First-principles data

Ge3SiO8 (P2), +0.5% biaxial strain in the (001) plane / r2SCAN meta-GGA / calculated smallest direct gap: 3.338 eV
CaAl2HfO6 (Imm2), at 12 GPa / HSE06@PBE / calculated VBM–CBM gap: 6.07 eV
ordered KCl0.5Br0.5 (P4/mmm), at 4.5 GPa / PBE+D3 / min. optical phonon freq. at Γ (imag. as negative): 27.25 1/cm / mean electronic dielectric constant ε∞: 2.623 / direction-averaged n(0): 1.620 / ne − no: -0.003
Sr3Zr2S4Te3 (I4mm) / GGA-PBE / enthalpy of formation: -1.42 eV/atom
CuInO2 (P4mm), at 8 GPa / revPBE / calculated VBM–CBM gap: 0.00 eV
LaScO3 (C2/m) / GGA-PBE / cell volume per atom: 14.4 Å^3/atom [lab value: LaScO3 (Pnma): volume = 13.31 Å³/atom (diffraction)]
In3PAsSb (P3m1) / PET-OMat-S (machine-learned potential) / cell volume per atom: 30.8 Å^3/atom
ordered In0.2Al0.8P (R3m), uniaxially strained by -1% along [0001] / GGA-PBEsol (remark: doubtful: the differences between the cells may be largely numerical noise or rounding) / CBM effective mass: 0.33 mₑ
La4O4SSe (P2/m), +1.2% isotropic strain within the (001) plane / GGA-PBEsol / cell volume per atom: 19.9 Å^3/atom
Ni6AuCu2Sn3 (P-3m1) / GGA-PBEsol / cell volume per atom: 13.3 Å^3/atom
h-BN (P63/mmc) / GLLB-SC / CBM effective mass: 0.67 mₑ
Ti2PSn (P63/mmc) / PET-OMat-S (machine-learned potential) / bulk modulus B0: 105 GPa
ZrTi2FeNi2 (P21/m), +2% biaxial strain in the (001) plane / GGA-PBEsol / calculated VBM–CBM gap: 0.00 eV
CdHgBe2S4 (P3m1), +0.75% uniaxial strain along [0001] / GGA-PBEsol / calculated smallest direct gap: 0.802 eV
PdPtNi2 (P2/m) / SevenNet-0 (machine-learned potential) / bulk modulus B0: 200 GPa
VPtSe4, sheet, on the lattice of ZrPtSe4 / GGA-PBEsol / DOS near EF (about ±0.2 eV): 0.533 states/eV per atom / spin polarization ratio near the Fermi energy: 73.31 % / largest local spin magnetic moment μ_spin: 1.246 Bohr magnetons
NaBiO2 (C2/m) / MACE-MPA-0 (machine-learned potential) / cell volume per atom: 17.9 Å^3/atom [lab value: NaBiO2 (C2/c): volume = 15.60 Å³/atom (diffraction)]
NaTaS3 (R3c) / GGA-PBEsol (remark: doubtful) / static dielectric constant κ: 71.3
RuO2 (I41/amd) / GGA-PBEsol / DOS near EF (about ±0.2 eV): 0.673 states/eV per atom / ΔE relative to the rutile structure: 210.9 meV per atom
InCrO3 (R3c) / GGA-PBEsol (remark: doubtful) / direction-averaged hole mass mh (harmonic mean): 3.457 mₑ
GeSe, sheet, +6% uniaxial strain along a shortest lattice vector / GGA-PBEsol / E_strained − E_unstrained: 18.04 meV per atom / uniaxial stress (tension positive): 2.414 N/m
ordered Sn0.75Si0.25O2 (Cmmm) / rigid-ion Morse (force field) (remark: without LO-TO splitting) / top zone-centre optical mode: 908 1/cm
AgLiTa2O6 (Cmmm), at 6 GPa / GW (G0W0 from PBE) / calculated smallest direct gap: 2.795 eV
Pt3Cd3Sn2 (Pmm2) / GGA-PBE / largest Pt–ligand distance in the first coordination shell: 3.147 Å